{"formula": "ordered Sc0.25In0.5Al0.25N", "sg": "No. 10", "case": "substitutional C impurity at the N site (next to 2 Al, 3 In and 1 Sc), 1 out of 16", "xc": "MS0", "remark": "doubtful", "total spin moment m_s of the cell [Bohr magnetons]": 1, "largest local magnetic moment (spin contribution) [Bohr magnetons]": 0.255}
{"formula": "CuAgAsO4", "sg": "No. 82", "xc": "optB86b-vdW", "net magnetic moment μ [μB/atom]": 0.14}
{"formula": "NiPdLaSb2", "sg": "No. 129", "case": "neutral Pd vacancy, 30-site supercell", "xc": "vdW-DF2", "D(E) averaged from about 0.4 eV below to about 0.4 eV above E_F [states/eV per atom]": 0.482}
{"formula": "scheelite-type SrMoO4", "sg": "I41/a", "case": "Ce substituting for Mo, 1 in 4", "xc": "r2SCAN", "total spin moment m_s of the cell [Bohr magnetons]": 2, "largest local magnetic moment (spin contribution) [Bohr magnetons]": 0.391}
{"formula": "ordered Ga0.8Al0.2As0.4Sb0.6", "sg": "No. 8", "case": "neutral Ga antisite on the Sb site (site 2 of 3), 30-atom supercell, referenced to the pure elements", "xc": "BEEF-vdW", "remark": "doubtful: it includes the strain energy of another functional's geometry", "defect formation energy [eV]": 1.00}
{"formula": "TaNi2Al", "sg": "Fm-3m", "case": "(110) surface, 8.4 Å film", "xc": "HSE06", "WF [eV]": 4.48}
{"formula": "double perovskite YBa2SbO6", "case": "substitutional La impurity at the Y site, 1 out of 4", "xc": "HSE06", "ΔE_sub [eV]": 1.24}
{"formula": "Ni6CoHf2", "sg": "No. 12", "xc": "r2SCAN", "D(E) averaged from about 0.2 eV below to about 0.2 eV above E_F [states/eV per atom]": 0.803, "spin polarisation in the vicinity of the Fermi level [%]": -28.56, "largest local magnetic moment (spin contribution) [Bohr magnetons]": 1.452}
{"formula": "B2 PdMn", "sg": "No. 221", "case": "substitutional In impurity at the Pd site, 1 out of 16", "xc": "r2SCAN", "remark": "not the ground state; doubtful", "ΔE_sub [eV]": 1.05}
{"formula": "Ag3PS4", "sg": "No. 31", "case": "substitutional Ca impurity at the Ag site (site 2 of 2), 1 out of 12", "xc": "PBEsol", "calculated largest eigenvalue gap in the neighborhood of the Fermi level [eV]": 1.012, "calculated HOMO-LUMO energy gap ΔE_HL [eV]": 0.000, "observed": "undoped Ag3PS4 (Pmn21): optical gap 2.43 eV (at room temperature, by diffuse reflectance)"}
{"formula": "PdK2S2", "case": "(100)-oriented film, thickness ≈ 9 Å, Rb substituted for the outermost K", "xc": "HSE12s", "remark": "doubtful: this k-mesh is coarse for a metal", "WF [eV]": 2.23}
{"formula": "rhombohedral BiBaO3", "xc": "HSE06", "calculated largest eigenvalue gap in the neighborhood of the Fermi level [eV]": 0.763, "calculated HOMO-LUMO energy gap ΔE_HL [eV]": 0.763}